First-principles data

| Crystal | Symmetry | Case | experiment | Method | Remark | Result |
|---|---|---|---|---|---|---|
| TiGe2O6(001) slab | C2, No. 5 | 17.3 Å slab | - | hybrid DFT (HSE06) | - | theoretical minimum vertical band gap 5.565 eV |
| BiSb3Te6 | Cm, No. 8 | two-dimensional crystal, N = 2 layers | bulk BiSb3Te6 (alloy, R-3m): band gap 0.17 eV (FTIR absorption edge) | DFT (LDA) | - | theoretical minimum vertical band gap 0.458 eV |
| TiNi2Al3(10-10) slab | P-3m1, No. 164 | 9.7 Å slab | - | DFT (LDA) | - | mean density of states in a window of roughly ±0.2 eV centred on EF 0.727 states/eV per atom |
| ordered Ge0.5Si0.5O2(100) slab | P-421m, No. 113 | 8.7 Å slab | - | rigid-ion Morse (force field) | - | surface formation energy 1.86 J/m^2 |
| Pt2NiCu9 | P4/mmm, No. 123 | - | - | TPSS | doubtful | mean density of states in a window of roughly ±0.4 eV centred on EF 0.461 states/eV per atom |
| ordered Mg0.5Cd0.5Te | R3m, No. 160 | gold incorporated on the magnesium sublattice, +0.75% biaxial strain in the (0001) plane (cubic {111}), 1 in 7 substituted | - | DFT (PBEsol) | - | theoretical widest DOS gap near the Fermi level EF 0.890 eV; theoretical E_gap (HOMO-LUMO) 0.000 eV |
| ordered AlP0.5Sb0.5 | Ima2, No. 46 | silicon incorporated on the phosphorus sublattice (site 2 of 2), 1/8 substitution | - | DFT (PBE) | - | substitutional energy 1.67 eV |
| iron antimonate (FeSbO4) | F222, No. 22 | - | - | DFT (PBE) | - | highest spin moment of any atom 3.597 μ_B |